DFT results

cubic MnCo₇ (Fm-3m), +0.5% isotropic strain within the (110) plane
functional: SevenNet-l3i5 (machine-learned potential)
V/N: 10 A^3/atom

SnZnSi2O6 (R3)
functional: rev-vdW-DF2
V/N: 13 A^3/atom

Pb5Se4Te (I4/m)
functional: DFT (PBEsol)
V/N: 29 A^3/atom

monoclinic Ag₂LaSbTe₃S (Pm)
functional: DFT (PBEsol)
V/N: 27 A^3/atom

NdCuIn3 (I4mm)
functional: PET-OMat-S (machine-learned potential)
V/N: 24 A^3/atom

orthorhombic Cs₂SnBrCl₃I₂ (Aem2)
functional: DFT (r2SCAN)
V/N: 38 A^3/atom

tetragonal ordered Hf₀.₇₅Ti₀.₂₅Fe (P4/mmm)
functional: DFT (PBEsol)
V/N: 14 A^3/atom

monoclinic AsNS₂F₆ (C2/m)
functional: r²SCAN+D3(BJ)
V/N: 15 A^3/atom

triclinic C₁₈H₁₆N₂O₄ (P-1)
functional: r²SCAN+D3(BJ)
V/N: 9 A^3/atom
experimental value: volume 9.92 Å³/atom (293 K, diffraction)

hexagonal UCo₆Ge₆ (P6/mmm), ε_[11-20] = +2.4%, uniaxial
functional: MACE-MPA-0 (machine-learned potential)
V/N: 14 A^3/atom

monoclinic ordered Sr₀.₅Ca₀.₅Si₀.₇₅Ge₀.₂₅N (Pm)
functional: DFT (PBEsol)
V/N: 16 A^3/atom

hexagonal SnSe (tin(II) selenide) (P6₃mc)
functional: DFT (LDA)
V/N: 27 A^3/atom
experimental value: SnSe (Fm-3m): volume 27.27 Å³/atom (diffraction)

monoclinic NaHSe (sodium hydroselenide) (P2₁/m)
functional: hybrid DFT (HSE06)
V/N: 20 A^3/atom

tetragonal ordered KLiSe₀.₅Te₀.₅ (P4mm)
functional: vdW-DF3-opt1
V/N: 26 A^3/atom

triclinic ordered ZnSn₀.₅Ge₀.₅As₀.₅Sb₁.₅ (P1), under 0.5 GPa
functional: DFT (PBEsol)
V/N: 28 A^3/atom

tetragonal PbMoF₆ (I4/m)
functional: MACE-MPA-0 (machine-learned potential)
remark: doubtful
V/N: 23 A^3/atom

Mg2HgZnS4 (Cm), -3% biaxial strain in the (010) plane
functional: DFT (PBEsol)
V/N: 22 A^3/atom

Cs2SiH6 (Fm-3m), -1% uniaxial strain along [001]
functional: DFT (PBEsol)
V/N: 16 A^3/atom

tetragonal ThRhAs (P4/nmm)
functional: SevenNet-l3i5 (machine-learned potential)
V/N: 24 A^3/atom

tetragonal V₅Ru₄Co (P4/mmm)
functional: DFT (PBEsol)
V/N: 13 A^3/atom

Pb4Cd2Te5Se (C2/m), -3% biaxial strain in the (001) plane
functional: DFT (r2SCAN)
V/N: 31 A^3/atom

tetragonal YTaGa (P4/nmm)
functional: BEEF-vdW
V/N: 22 A^3/atom

Ta3W3Mo2 (Immm), +1.2% uniaxial strain along [001]
functional: EAM (force field)
V/N: 17 A^3/atom

K2NiF4-type Sr₂HfO₄
functional: DFT (r2SCAN)
V/N: 15 A^3/atom

rhombohedral Sr₃Sc₄O₉ (R3)
functional: DFT (r2SCAN)
V/N: 14 A^3/atom

trigonal SrB₂O₃F₂ (P31m)
functional: SCAN+rVV10
V/N: 10 A^3/atom

LiLaRu2O6 (P4/mmm)
functional: DFT (r2SCAN)
V/N: 12 A^3/atom

orthorhombic ordered In₀.₂₅Al₀.₇₅P₀.₂₅Sb₀.₇₅ (Pmm2)
functional: DFT (r2SCAN)
V/N: 28 A^3/atom

cubic Ni₄CuIn (F-43m)
functional: DFT (LDA)
V/N: 12 A^3/atom

tetragonal LaScAl₂O₆ (P4/mmm), under 3 GPa
functional: CHGNet 0.3.0 (machine-learned potential)
V/N: 10 A^3/atom

YbBiO2 (R-3m)
functional: DFT (PBEsol)
V/N: 17 A^3/atom

monoclinic MgCd₂Cu₂O₅ (Cm)
functional: hybrid DFT (HSE06)
remark: not the ground state
V/N: 13 A^3/atom